Computed values

Calculations on Ca₃Ag₃AsP₂ in P6̄2m (P-62m order with 44% unlike pairs) with r2SCAN meta-GGA yield a formation energy per atom of -0.88 eV/atom. With DFT-LDA, we obtain for GaIn₂P₂As in P3m1 a formation energy per atom of -0.25 eV/atom. With DFT (PBE), we obtain for MoSiC2 in Ima2 a formation energy per atom of 0.31 eV/atom. Calculations on Cr2CN in P-6m2 (-1.2% biaxial strain in the (10-10) plane) with PET-OMat-S (machine-learned potential) yield a strain energy E_s of 5.849 meV/atom and a half-trace of the in-plane stress tensor (compression negative) of -9.820 GPa. Calculations on tetragonal lead titanium oxide (-1% biaxial strain in the (001) plane) with DFT (PBEsol) yield a calculated minimum direct energy gap of 2.511 eV. Calculations on HfNb in Pm3̄m with DFT (PBEsol) yield a density of states within about 0.2 eV of the Fermi energy of 1.886 states/eV per atom, an average Fermi velocity of 4.330 10⁵ m/s and a total-energy difference E − E_C2/m of -61.48 meV/atom. Calculations on Li₂TaNbO₆ in R3̄ with DFT (PBE) yield a directionally averaged hole effective mass (harmonic mean) of 1.837 m0, a G_H of 98.14 GPa, a polycrystalline Young's modulus (Hill) of 239.2 GPa, a C11 of 262.7 GPa and a C12 of 49.05 GPa. Calculations on niobium monoarsenide (NbAs) in Fm3̄m with DFT (PBEsol) yield a V/N of 17.7 Å³ per atom. In experiments on NbAs (I41md), the volume is 17.39 Å³/atom (diffraction). With DFT (PBEsol), we obtain for HfTiSiGe in Pmm2 a density of states within about 0.2 eV of the Fermi energy of 0.527 states/eV per atom. With DFT (PBEsol), we obtain for CsGaTe2 in C2/c (-3% biaxial strain in the (010) plane, other dimensions held) an electron effective mass of 0.33 m0. Calculations on Sn₃GeSi₂N₈ in Pm with GLLB-SC (remark: doubtful) yield a directionally averaged hole effective mass (harmonic mean) of 1.944 m0. Calculations on RuCoAl₂ in I4/mmm with PW91 yield a formation energy per atom of -0.64 eV/atom. With DFT (PBEsol), we obtain for nickel diarsenide (NiAs₂) in Fm3̄m a lowest q = 0 optical phonon frequency ν_opt (minus sign if imaginary) of 169.0 1/cm. Calculations on TiWNbCo₉ in P4mm with DFT (PBEsol) (remark: doubtful: it includes the strain energy of another functional's geometry) yield a formation energy per atom of -0.21 eV/atom. Calculations on high-temperature clinoenstatite (MgSiO3) in C2/c (-3% biaxial strain in the (001) plane) with PBE0 yield a calculated energy gap of 7.52 eV. In experiments on unstrained MgSiO3 (enstatite, Pbca), the band gap is 8.8 eV (300 K, normal-incidence specular reflectance). With DFT (PBEsol), we obtain for titania-II (remark: without LO-TO splitting) a maximum zone-center phonon frequency (no LO-TO splitting) of 806 1/cm. Measurements on TiO2 (rutile, P42/mnm) find a highest zone-centre phonon of 826 cm⁻¹ (Raman-active B2g mode). With r2SCAN meta-GGA, we obtain for Ga₃AlN₂P₂ in Cm (-2.4% uniaxial strain along [010]) a maximum first-shell P–neighbour separation r_max of 2.342 Å and a mean strain normal to the load axis of 0.579 %. Calculations on Ba2SnTiO6 in Fm-3m (at 5 GPa) with DFT (PBE) yield a V/N of 13.3 Å³ per atom. Calculations on t-zirconium oxide (-1.5% biaxial strain in the (001) plane) with DFT (PBE) yield a static k value of 53.6. When unstrained ZrO2 (tetragonal, P42/nmc) is measured, the static permittivity is 26 (ceramic, 298 K, at 100 kHz). With DFT (PBEsol), we obtain for Fe₃NiB₂ in Cmcm (+2% biaxial strain in the (001) plane) a density of states within about 0.4 eV of the Fermi energy of 0.808 states/eV per atom, a DOS spin polarization near E_F of -14.81 %, a largest single-site spin moment (m_max) of 1.903 μB, a strain energy E_s of 9.833 meV/atom and a half-trace of the in-plane stress tensor (compression negative) of 8.914 GPa. Calculations on In₂GaAlSe₆ in R3 with SevenNet-l3i5 (machine-learned potential) yield a lowest q = 0 optical phonon frequency ν_opt (minus sign if imaginary) of 36.17 1/cm. Calculations on Li₂CoVF₇ in Imma with PBE+U yield a V/N of 12.3 Å³ per atom. Calculations on Cu2In2S3Se in C2 (-0.5% biaxial strain in the (001) plane) with SevenNet-l3i5 (machine-learned potential) yield a strain energy E_s of 0.275 meV/atom and a half-trace of the in-plane stress tensor (compression negative) of -0.388 GPa. With DFT (PBEsol), we obtain for BaSrHfTiO₆ in Pmmm (-1% biaxial strain in the (100) plane) (remark: doubtful) a directionally averaged hole effective mass (harmonic mean) of 1.263 m0.